When a freestanding sheet of GeO (Pmn2_1) (1-layer) is calculated with HSE06 hybrid DFT, the calculated lowest direct bandgap is 3.916 eV.
We ran PET-OMat-S (machine-learned potential) on RuRh3 (P6_3/mmc) and found that its formation enthalpy is 0.0 eV per atom.
We ran DFT-LDA on the SrIrCoB2(100) surface (I-4m2) (thickness t = 7.5 Å) (remark: doubtful: it includes the strain energy of another functional's geometry) and found that its surface energy is 2.1 J/m^2.
When In substituting for Al in gamma′-Ni3Al (Pm-3m) (25% In) is calculated with DFT (PBEsol), the density of states N(E) averaged over approximately E_F ± 0.4 eV is 1.007 states/eV per atom, the spin polarization near the Fermi level is -24.93 %, the total magnetic moment per cell is 2.689 Bohr magnetons and the max. atomic spin moment m_s is 0.244 Bohr magnetons.
When Si(Al) (6-fold site) in Ba3Mg2Al7 (R-3m) (1 in every 28 substituted) is calculated with HSE06 hybrid DFT (remark: doubtful), the energy of substitution is 0.1 eV.
We ran r²SCAN+SOC on Ga3Al4N3As4 (Imm2) (remark: doubtful: it includes the strain energy of another functional's geometry) and found that its formation enthalpy is -0.5 eV per atom.
When Nb8Mo6IrRu (Fmmm) is calculated with r2SCAN meta-GGA, the volume is 17 Å^3/atom.
When V(Cd)^{0} (site 2 of 6) in ordered Cd0.75Zn0.25S (Pm) (32-atom cell, chemical potentials of the pure elements) is calculated with DFT (PBEsol) (remark: doubtful), the ΔE_f is 3.9 eV.
When ZrSi2O6 (C2/c) is calculated with r²SCAN-L, the calculated maximum gap around the Fermi energy is 5.212 eV and the calculated energy gap between occupied and unoccupied states is 5.212 eV.
When Y3Ru2Au (P4/mmm) is calculated with HSE06 hybrid DFT (remark: doubtful: it includes the strain energy of another functional's geometry), the formation enthalpy is -0.6 eV per atom.
When V(S)^{0} (site 2 of 2) in TiS2 (I4/m) (calculated in a cell of 36 atoms) is calculated with DFT (PBEsol) (remark: doubtful: the moment doesn't fit the electron count, so bands are partly filled on this k-mesh), the total magnetic moment per cell is 0.620 Bohr magnetons and the max. atomic spin moment m_s is 0.197 Bohr magnetons.
When Ti35Sn (P6/mmm) is calculated with DFT-LDA, the density of states N(E) averaged over approximately E_F ± 0.4 eV is 1.198 states/eV per atom.
We ran r2SCAN meta-GGA on Sr4As2Te (Fd-3m) and found that its calculated maximum gap around the Fermi energy is 1.577 eV and its calculated energy gap between occupied and unoccupied states is 1.577 eV.
When Sn substituting for Ir in L10 VIr (P4/mmm) (1 in 16) is calculated with r²SCAN+SOC (remark: doubtful: it includes the strain energy of another functional's geometry), the energy of substitution is 0.9 eV.
We ran DFT (PBEsol) on Y2RhSi2 (P4/mbm) and found that its frequency of the lowest Γ-point optical mode (negative values denote imaginary frequencies) is 32.22 cm^-1.
We ran r2SCAN meta-GGA on the MnIr2Ni6(001) surface (P-1) (thickness t = 21.6 Å) (remark: not the ground state) and found that its magnetic moment is 1.0 μ_B/atom.
When As(Pd) in L10 MnPd (1 in every 16 substituted) is calculated with DFT (PBEsol), the density of states N(E) averaged over approximately E_F ± 0.4 eV is 0.526 states/eV per atom, the total magnetic moment per cell is 0.000 Bohr magnetons and the max. atomic spin moment m_s is 3.647 Bohr magnetons.
We ran DFT (PBEsol) on Zr3Ti2NbN6 (P3m1) and found that its density of states N(E) averaged over approximately E_F ± 0.4 eV is 0.383 states/eV per atom, its Voigt–Reuss–Hill shear modulus is 167.4 GPa, its VRH-averaged elastic modulus E is 420.0 GPa, its elastic constant C11 is 486.3 GPa, its elastic constant C12 is 158.4 GPa and its elastic constant C13 is 203.6 GPa.
When C(N) (next to 2 Ga and 2 In) in ordered In0.25Ga0.75N (Pmm2) (1 in every 16 substituted) is calculated with r²SCAN+D4, the calculated maximum gap around the Fermi energy is 0.577 eV and the calculated energy gap between occupied and unoccupied states is 0.577 eV. When In0.25Ga0.75N (alloy, P63mc) is measured, the band gap is 2.55 eV (film, 105 nm, 295 K, optical transmission).
When Nb7S12 (C2/m) is calculated with rev-vdW-DF2, the density of states N(E) averaged over approximately E_F ± 0.4 eV is 0.561 states/eV per atom.
When W3MoS6Te2 (P3m1) is calculated with PBE0-1/3, the calculated maximum gap around the Fermi energy is 1.067 eV and the calculated energy gap between occupied and unoccupied states is 1.067 eV.
When LaYAu2Ge2 (Imm2) is calculated with r2SCAN meta-GGA, the average nearest-neighbor distance around Y (CN = 12) is 3.236 Å.
We ran PBEsol+SOC on Na3CrH6 (R-3) and found that its max. atomic spin moment m_s is 2.835 Bohr magnetons and its largest absolute orbital contribution to an atom's magnetic moment is 0.015 Bohr magnetons.
When the AuCu3Al2(001) surface (I4_1/amd) (thickness t = 11.5 Å) is calculated with BEEF-vdW (remark: doubtful: it includes the strain energy of another functional's geometry), the surface energy is 1.6 J/m^2.